{"compound": "tetragonal AgInSe2", "method": "r²SCAN+rVV10", "formation energy [eV per atom]": -0.50, "expt.": "formation enthalpy = -241.8 kJ/mol"}
{"compound": "LaSeBr", "space_group": "Pbca", "method": "r²SCAN+rVV10", "density [g/cm³]": 5.25, "energy above competing phases [meV/atom]": 21}
{"compound": "CoCs2NiO4", "space_group": "#5", "method": "r²SCAN+U", "volume [Å³ per atom]": 17.9}
{"compound": "ILi2O7V", "space_group": "#2", "method": "r²SCAN+U", "density [g/cm³]": 4.29, "energy above competing phases [meV/atom]": 38}
{"compound": "Cl3CsHg", "space_group": "#123", "method": "HSE06 hybrid DFT", "formation energy [eV per atom]": -1.30}
{"compound": "Ag3F8", "space_group": "#2", "method": "r2SCAN meta-GGA", "formation energy [eV per atom]": -1.21}
{"compound": "Ca2MnNiSi2", "space_group": "#129", "method": "r2SCAN meta-GGA", "magnetic moment [μB per atom]": 0.00}
{"compound": "AsCa3Cl2H", "space_group": "#123", "method": "a fit to the RPA's screening (on r²SCAN's bands)", "inverse range of the screening [Å⁻¹]": 1.17}
{"compound": "AcCs2I6K", "space_group": "#146", "method": "r²SCAN+rVV10", "magnetic moment [μB per atom]": 0.00}
{"compound": "HgMn2O4", "space_group": "#141", "method": "r2SCAN meta-GGA", "formation energy [eV per atom]": -1.58}
{"compound": "BaS3Ti", "space_group": "#221", "method": "r²SCAN+rVV10", "volume [Å³ per atom]": 22.1, "expt.": "BaS3Ti (P63/mmc): volume = 22.92 Å³/atom (diffraction)"}
{"compound": "RbMgAuS2", "space_group": "Cmme", "method": "HSEsol", "formation energy [eV per atom]": -1.12}
{"compound": "BaGe2", "space_group": "#191", "method": "r2SCAN meta-GGA", "volume [Å³ per atom]": 28.4, "expt.": "BaGe2 (I41/amd): volume = 27.93 Å³/atom (diffraction)"}
{"compound": "Cl4Cs2Pd", "space_group": "#123", "method": "DFT (PBE)", "magnetic moment [μB per atom]": 0.00}
{"compound": "As3Be4Rb", "space_group": "#123", "method": "r2SCAN meta-GGA", "density [g/cm³]": 3.99, "cohesive energy [eV/atom]": 3.42}
{"compound": "BiO6Pb2Sb", "space_group": "#146", "method": "DD-r²SCANH with spin-orbit coupling", "excess of the least direct gap over the band gap by DD-r2SCANH [eV]": 0.50}